Computed values

FeBr₂ (space group P3̄m1, trigonal) by LDA -> volume 22 Å³/atom; vs measured: volume 25.63 Å³/atom (293 K, diffraction)
C54-TiSi₂ by PET-OMat (a learned potential that was trained on PBE), at its own relaxed structure and not DFT's -> volume 14 Å³/atom; vs measured: volume 14.14 Å³/atom (diffraction)
hydrophilite (CaCl₂) by r2SCAN+rVV10 -> volume 27 Å³/atom; vs measured: volume 28.09 Å³/atom (diffraction)
PbFeO(BO₃) (space group Pnma, orthorhombic) by LAK -> volume 13 Å³/atom; vs measured: volume 12.39 Å³/atom (293 K, diffraction)